Simulation summary

When Na2ClF (P4/mmm) is calculated with PET-MAD-S 1.6 (machine-learned potential), the average volume per atom is 17.9 Å^3/atom.

When LaGd3O6 (P3m1, trigonal) is calculated with r²SCAN+rVV10 (remark: doubtful), the directionally averaged hole effective mass (harmonic mean) is 1.343 m_e.

When Te-I is calculated with PBE+D3, the C44 is 38.79 GPa and the Poisson's ratio (Hill) is 0.226. In the lab, it shows a C44 of 30.94 GPa (trigonal, single crystal, 298 K) and a Poisson's ratio of 0.33 (hexagonal).

We ran DFT (PBEsol) on TaVS5 (I4mm, tetragonal) (under 2 GPa pressure) and found that its volumetric strain is -3.547 %.

When CSi7 (Cm, monoclinic) is calculated with DFT (PBE), the electronic density of states near the Fermi level (within about 0.2 eV) is 0.097 states/eV per atom.

When MnFe6Pt (P4/mmm, tetragonal) is calculated with DFT (PBEsol), the electronic density of states near the Fermi level (within about 0.2 eV) is 1.079 states/eV per atom, the spin polarization around the Fermi energy is 17.28 % and the largest local spin magnetic moment μ_spin is 2.404 μB.

When Co3PdSi4 (R3, rhombohedral) is calculated with WC, the electronic density of states near the Fermi level (within about 0.2 eV) is 0.433 states/eV per atom.

When CuGaBr4 (P2/m) is calculated with PBE+D3(BJ) (remark: doubtful), the directionally averaged hole effective mass (harmonic mean) is 1.448 m_e.

When Mn2Co2N (Cmmm) (+0.5% uniaxial strain along [100]) is calculated with PET-OMat-S (machine-learned potential), the average volume per atom is 10.2 Å^3/atom.

We ran DFT (PBEsol) on HgZnS2 (P3m1) (-2.4% biaxial strain in the (0001) plane) (remark: without LO-TO splitting) and found that its top zone-centre optical mode is 335 cm⁻¹.

When SbCl3 (R-3, rhombohedral) (under 1 GPa pressure) is calculated with r²SCAN+D3(BJ) (remark: doubtful), the effective mass of electrons is 1.55 m_e.

We ran revPBE on YTaO4 (P21) (-2% biaxial strain in the (001) plane) and found that its effective mass of electrons is 1.54 m_e.

When tetragonal BaTiO3 (P4mm) (at 4 GPa) is calculated with DFT (PBEsol), the volumetric strain is -2.692 %.

When MgCdZn2Te4 (Cm) (+1.5% biaxial strain in the (001) plane) is calculated with PET-OMAD-S (machine-learned potential), the average volume per atom is 31.2 Å^3/atom.

We ran DFT (PBE) on Hg3Bi2 (Pn-3m, cubic) (remark: doubtful) and found that its electronic density of states near the Fermi level (within about 0.2 eV) is 0.568 states/eV per atom.

We ran RPBE on alpha′-CoFe and found that its average volume per atom is 11.8 Å^3/atom. Experiment gives CoFe (Pm-3m) a volume of 11.66 Å³/atom (diffraction).

We ran DFT (PBEsol) on Cd2SbBr (P3m1, trigonal) and found that its density ρ is 5.200 g cm⁻³, its average nearest-neighbor distance is 2.771 Å, its lattice parameter along the a axis is 4.708 Å, its cell parameter along the c axis is 7.097 Å and its d_avg (Cd site to first-shell neighbours) is 2.811 Å.

We ran HSE06 hybrid DFT on Na2Cu2TeO6 (C2/m, monoclinic) (uniaxial strain ε = +1.5% along [001]) and found that its net spin moment is 0.00 μB per atom.

We ran MACE-MPA-0 (machine-learned potential) on Ti3V3C4 (P3m1, trigonal) and found that its average volume per atom is 11.6 Å^3/atom.

We ran DFT (PBE) on Co2CS (Pmn21) (-1% biaxial strain in the (010) plane) and found that its theoretical band gap Eg is 0.00 eV.

We ran CHGNet 0.3.0 (machine-learned potential) on MgZr3 (Pm-3m, cubic) and found that its longitudinal wave velocity of the polycrystalline aggregate is 3.974 km s⁻¹, its transverse wave speed cT in a polycrystalline solid is 1.183 km s⁻¹ and its θD^el is 142.1 K.

When Cr4AlGeC2 (P-6m2) is calculated with LAK, the electronic density of states near the Fermi level (within about 0.2 eV) is 0.752 states/eV per atom.

We ran DFT (PBEsol) on C15 NaPt2 and found that its Voigt–Reuss–Hill shear modulus is 77.59 GPa, its E_VRH is 196.8 GPa, its C11 is 219.8 GPa, its C12 is 102.7 GPa, its C44 is 93.68 GPa and its Poisson's ratio (Hill) is 0.269.

We ran optB88-vdW on α-Ta5Si3 (I4/mcm) (remark: doubtful: it includes the strain energy of another functional's geometry) and found that its formation energy per atom is -0.52 eV atom⁻¹. Experimentally, it has a formation enthalpy of -334.9 kJ/mol.

When alpha-PbO (P4/nmm, tetragonal) is calculated with r²SCAN+D3(BJ), the effective mass of electrons is 0.33 m_e.

When ordered In0.5Al0.5P0.5Sb0.375As0.125 (R3m, rhombohedral) ((0001) in-plane biaxial strain of -0.5%) is calculated with DFT (PBE), the strain energy is 0.529 meV/atom and the ⟨σ∥⟩ (tension positive) is -0.626 GPa.

When InAlP2 (P3m1) (on the lattice of GaAlP2) is calculated with DFT (PBEsol), the C33 is 201.2 GPa and the C44 is 24.02 GPa.

We ran GFN1-xTB (tight binding) on InAl2P3 (P3m1, trigonal) and found that its incompressibility is 69 GPa.

We ran DFT (PBE) on LaCuS2 (P21/c, monoclinic) (uniaxial strain ε = -1% along [010]) and found that its average volume per atom is 21.1 Å^3/atom. Experimentally, unstrained LaCuS2 (P21/c) has a volume of 20.86 Å³/atom (diffraction).

We ran DFT (PBE) on Tb9CoNi4Ge8 (Immm) and found that its lattice parameter along the a axis is 4.201 Å, its b-axis length is 9.153 Å and its cell parameter along the c axis is 22.71 Å.

We ran AM05 on InPS4 (I-4, tetragonal) (under uniaxial strain of +3% in the [001] direction, other dimensions fixed) and found that its theoretical band gap Eg is 2.40 eV. As measured, unstrained InPS4 (I-4) has a band gap of 3.44 eV.

We ran DFT (PBEsol) on MgCd2ZnO4 (Pm) (+1% uniaxial strain along [001]) and found that its directionally averaged hole effective mass (harmonic mean) is 0.356 m_e, its strain energy is 0.364 meV/atom and its σ_uniaxial (tensile > 0) is 0.827 GPa.